First-principles data

With r²SCAN+D3(BJ), we obtain for Pt₂S₂SeTe (C2/m) ([010] axis strained uniaxially by -1%) a total energy per atom referenced to zero strain of 0.663 meV/atom and an applied uniaxial stress (σ > 0 for tension) of -1.131 GPa.
Calculations on Al₃As₃InP (Cm) with DFT (PBEsol) yield a softest optical mode frequency at q = 0 (negative if unstable) of 77.45 cm⁻¹.
Calculations on Cd₃HgSTe₃ (Pm) with RPBE (remark: without LO-TO splitting) yield an ω_max(Γ) of 249 cm⁻¹.
With PET-MAD-S 1.6 (machine-learned potential), we obtain for a 2D sheet of tantalum(IV) sulfide (TaS₂) a softest optical mode frequency at q = 0 (negative if unstable) of 196.8 cm⁻¹.
With DFT (PBE), we obtain for Li2PdP2O7 (Imma) (+0.75% uniaxial strain along [100]) a me* of 3.48 mₑ.
Calculations on LuGa3 (Pm-3m) with DFT (PBEsol) yield an elastic tensor component C44 of 45.88 GPa, an isotropic Poisson ratio (VRH) of 0.257, a longitudinal sound velocity vl (polycrystalline) of 3.925 km s⁻¹, a transverse sound velocity vt of the polycrystalline aggregate of 2.243 km s⁻¹ and an elastic Debye temperature θD of 284.8 K. When it is measured, the Debye temperature is 232 K (cubic AuCu3-type, single crystal, calorimetric, specific heat).
Calculations on hcp metallic lithium with WC yield an average volume per atom of 20.7 Å3/atom. When it is measured, the volume is 21.34 Å³/atom (78 K, diffraction).
Calculations on Ge₃N₈Sn₃ (P6̄) ([11̄00] axis strained uniaxially by +2%) with HSE06@PBE yield a computed minimum vertical band gap of 1.933 eV.
Calculations on Cu₂NbO₈V₃ (R3̄m) with PBE+U yield a cell length a of 6.098 Å and a c-axis lattice parameter of 15.11 Å.
Calculations on a 2D sheet of hafnium(IV) selenide (HfSe₂) with WC yield a direction-averaged hole mass mh (harmonic mean) of 0.164 mₑ.
Calculations on O₆Pb₂SnTi (Amm2) with DFT (PBEsol) (remark: without LO-TO splitting) yield an ω_max(Γ) of 770 cm⁻¹.
With B3LYP, we obtain for AlIn₂O₆Y (R3) a computed minimum vertical band gap of 4.754 eV.
With SevenNet-0 (machine-learned potential), we obtain for Al₄C₄Zr (P3̄m1) (uniaxially strained by -3% along [11̄00], zero transverse strain) a total energy per atom referenced to zero strain of 10.79 meV/atom and an applied uniaxial stress (σ > 0 for tension) of -9.765 GPa.
Calculations on CoRu (Pm) with RPBE (remark: doubtful: it includes the strain energy of another functional's geometry) yield a ΔEf of 0.21 eV per atom.
Calculations on dhcp elemental iron with PW91 (remark: doubtful) yield an average volume per atom of 10.2 Å3/atom. In the lab, Fe (Im-3m) shows a volume of 11.77 Å³/atom (300 K, diffraction).
Calculations on Li2MnFeO4 (I-4m2) (+1% uniaxial strain along [110]) with DFT (PBE) yield an average DOS within approximately ±0.2 eV of the Fermi level of 0.434 states/eV per atom, a spin polarization P close to the Fermi level of -42.11 %, a largest atomic spin magnetic moment of 3.780 Bohr magnetons, a total energy per atom referenced to zero strain of 0.441 meV/atom and an applied uniaxial stress (σ > 0 for tension) of 2.102 GPa.
With DFT (PBE), we obtain for C₂PbSi (R3m) an elastic tensor component C33 of 318.6 GPa and an elastic tensor component C44 of 76.22 GPa.
With DFT-LDA, we obtain for HfTiSi2O8 (I-4m2) (remark: doubtful: it includes the strain energy of another functional's geometry) a ΔEf of -3.38 eV per atom.
With DFT (PBEsol), we obtain for Ge₅N₈Si (I4̄) (+0.5% equibiaxial strain in (001)) a cell length a of 6.833 Å, a c-axis lattice parameter of 6.701 Å, a D_calc of 5.342 g/cm^3, a nearest-neighbor distance averaged over all atoms of 1.816 Å, a distance from silicon to the closest atom in its first coordination shell of 1.763 Å and a longest center-to-vertex distance in the Si coordination polyhedron of 1.763 Å.
With LDA (VWN), we obtain for C₆Ta₄WZr (P3m1) a computed Eg of 0.00 eV.
With DFT (PBE), we obtain for Al₃InP₂Sb₂ (Pm) an average volume per atom of 26.3 Å3/atom.
With HSE06 hybrid DFT, we obtain for Ge2SnN4 (R3m) a computed Eg of 2.24 eV.
With DFT (PBE), we obtain for AgCuSi₄Zr₂ (P4̄m2) (remark: doubtful: it includes the strain energy of another functional's geometry) a ΔEf of -0.43 eV per atom.
With DFT (PBEsol), we obtain for O₂PbSSn (P4/mmm) (at the lattice parameters of BaSnO₂S) a nearest-neighbor distance averaged over all atoms of 2.366 Å and an average distance from the Pb site to its 12 nearest neighbors of 3.175 Å.
Calculations on FePd₂Pt (Fmmm) (NSP calculation) with DFT (PBE) yield a cell length a of 5.482 Å, a unit-cell edge length b of 7.476 Å, a c-axis lattice parameter of 11.07 Å, a D_calc of 13.58 g/cm^3 and a nearest-neighbor distance averaged over all atoms of 2.655 Å.
With r2SCAN meta-GGA, we obtain for BiVO4 (Cmmm) (remark: doubtful: it includes the strain energy of another functional's geometry) a ΔEf of -1.79 eV per atom.
Calculations on AlNb₆Pt (P4̄m2) with PET-OMat-S (machine-learned potential) yield a bulk modulus B of 166 GPa.
Calculations on In2NAs (R3m) (-2% biaxial strain in the (0001) plane) with r2SCAN meta-GGA yield an average DOS within approximately ±0.2 eV of the Fermi level of 0.165 states/eV per atom, an average Fermi velocity of 4.153 10⁵ m/s, a total energy per atom referenced to zero strain of 7.631 meV/atom and a mean biaxial stress (tension positive) of -3.001 GPa.
Calculations on MgO₂Zn (R3̄m) ([11̄00] axis strained uniaxially by -2%) with rigid-ion Morse (force field) yield a softest optical mode frequency at q = 0 (negative if unstable) of 192.4 cm⁻¹.
Calculations on InO₆Ti₃ (R3) with DFT (PBEsol) yield a magnetization M of 0.28 μB/atom.
Calculations on wurtzite indium(III) antimonide (-2% equibiaxial strain in (0001)) with DFT (PBEsol) yield a total energy per atom referenced to zero strain of 9.115 meV/atom and a mean biaxial stress (tension positive) of -1.992 GPa.
With DFT-LDA, we obtain for BiCu₃InPd (P6̄m2) (remark: doubtful: it includes the strain energy of another functional's geometry) a ΔEf of 0.10 eV per atom.